Simulation summary

[GFN1-xTB (tight binding)] Cu₄Br₃Cl in #215: effective mass of electrons = 0.34 m0
[DFT-HSE06] Mg₂STe in #8, (010)-oriented surface, film thickness 4.3 Å: calculated minimum direct band gap = 3.846 eV
[Buckingham (force field)] rutile TiO₂, (101)-oriented surface, film thickness 5.0 Å: E_surf = 1.81 J/m²; vs experiment: TiO2 (rutile, P42/mnm): mean surface energy 2.2 J/m² (surface enthalpy)
[HSE06@PBE] Zn2Te3O8 in C2/c, (001) surface, 5.8 Å film: calculated band gap = 4.88 eV; vs experiment: bulk Zn2Te3O8 (C2/c): band gap 3.75 eV (single crystal, optical absorption)
[DFT-PBEsol] MoC in P63/mmc, Sn substituting for Mo, 1 in 18: lattice parameter along the a axis = 2.910 Å, c lattice constant = 5.670 Å, average distance from the dopant site to its 6 nearest neighbors = 2.294 Å, change in average atomic volume = 1.472 %
[DFT-PBEsol] CoFe in #74, (001)-oriented surface, film thickness 11.9 Å: mean density of states in a window of roughly ±0.2 eV centred on EF = 0.776 states/eV per atom, spin polarization ratio near the Fermi energy = -56.22 %, largest local spin magnetic moment μ_spin = 2.813 μB
[SevenNet-l3i5 (machine-learned potential)] Cs₂O in #166, (112̄0)-oriented surface, film thickness 8.5 Å: E_surf = 0.18 J/m²
[PW91] CaCoNiP₂ in #119: mean density of states in a window of roughly ±0.2 eV centred on EF = 0.733 states/eV per atom